First-principles data

compound, symmetry, case, functional, result, experimental value
FeMg2H6, Fm-3m, -, PET-OMat-S (machine-learned potential), formation energy -0.31 eV/atom, "formation enthalpy -247.2 kJ/mol, or -0.2847 eV/atom"
Ta2TiS2Se4, P3m1, -, r2SCAN+D3(BJ), formation energy -1.07 eV/atom, -
ZnCaOS, P63mc, -, DD-RSH-CAM, calculated smallest direct gap 4.891 eV, "band gap 4.27 eV (powder, diffuse reflectance)"
SnPd4Pt3, C2/m, -, r2SCAN meta-GGA, volume 15.6 Å³/atom, -
Ga3Al3P4As2, P3m1, -, Hartree-Fock, volume 22.1 Å³/atom, -
Al2MnGeO6, R3, keeping the MnAl2SnO6 lattice, DFT (PBEsol), elastic constant C44 68.11 GPa; largest spin moment on one atom 4.191 μB; Poisson's ratio (Hill average) 0.274; longitudinal speed of sound in a polycrystal 7.684 km/s; transverse speed of sound in a polycrystal 4.288 km/s; elastic Debye temperature 660.7 K, -
alpha-MoO3, -, "(100) biaxial strain, ε = +1.6%", r2SCAN+rVV10, volume 12.4 Å³/atom, "unstrained MoO3 (Pnma): volume 12.68 Å³/atom (293 K, diffraction)"
Sr2PdPtAu2Al4, Amm2, -, DFT (PBEsol), formation energy -0.75 eV/atom, -